{"formula": "ordered Mg0.5Cd0.5O", "sg": "Pmmn, #59", "xc": "r2SCAN", "calculated energy gap [eV]": 1.65}
{"formula": "orthorhombic-I hafnia", "case": "+4.5% shear strain between [001] and [010]", "measured": "HfO2 (phase not stated): band gap = 6.0 eV (gate dielectric)", "xc": "M11", "calculated energy gap [eV]": 11.83}
{"formula": "Zr3Pt2NiGe3", "sg": "P3m1", "case": "+1% biaxial strain in the (11-20) plane, other dimensions held", "xc": "DSH+SOC", "calculated energy gap [eV]": 0.80}
{"formula": "Sc3AlO", "sg": "Pm-3m, #221", "case": "-3% biaxial strain in the (111) plane", "xc": "r2SCAN-L", "calculated energy gap [eV]": 0.00}
{"formula": "Sr2FeNbO6 (strontium iron niobate)", "sg": "I4/m, #87", "measured": "Sr2FeNbO6 (cubic double perovskite, Fm-3m): band gap = 2.06 eV", "xc": "PBEsol", "remark": "not the ground state", "calculated energy gap [eV]": 0.00}
{"formula": "As3Al2N3P2", "sg": "Cm, #8", "case": "on the lattice of In3Al2N3P2", "xc": "HSE06", "calculated energy gap [eV]": 0.28}
{"formula": "Li2AgF3", "sg": "P-3m1, #164", "case": "at 4.5 GPa", "xc": "EV93", "calculated energy gap [eV]": 2.57}
{"formula": "Hf4MoGa", "sg": "P4/mcc, #124", "case": "on the lattice of Hf4FeGa", "xc": "HSE06", "calculated energy gap [eV]": 0.00}
{"formula": "CuAgN2C2O2", "sg": "P-1, #2", "case": "P-1 order with 100% unlike pairs", "xc": "mBEEF", "calculated energy gap [eV]": 2.23}
{"formula": "Ba4SiI4", "sg": "C2/m", "xc": "r2SCAN", "calculated energy gap [eV]": 0.49}
{"formula": "Zn2InSb2", "sg": "I4/mmm, #139", "case": "-2.4% biaxial strain in the (110) plane", "xc": "HSE06", "calculated energy gap [eV]": 0.00}
{"formula": "BaCu4As2", "sg": "R-3m, #166", "xc": "r2SCAN-L", "calculated energy gap [eV]": 0.00}
{"formula": "Mo3Ir2NiSi3", "sg": "P3m1, #156", "xc": "BEEF-vdW", "calculated energy gap [eV]": 0.00}
{"formula": "ordered Si0.2Ge0.8", "sg": "R-3m, #166", "case": "at 4.5 GPa", "measured": "Si0.2Ge0.8 (diamond, random alloy, Fd-3m) at ambient pressure: band gap = 0.85 eV (300 K)", "xc": "evGW0@r2SCAN", "calculated energy gap [eV]": 0.71}
{"formula": "La2YMn4Sn4", "sg": "Immm", "case": "at 4 GPa", "xc": "r2SCAN", "remark": "not the ground state", "calculated energy gap [eV]": 0.00}
{"formula": "ordered In0.5Al0.5Se", "sg": "I-42d, #122", "case": "at 1 GPa", "xc": "PBEsol0", "calculated energy gap [eV]": 2.36}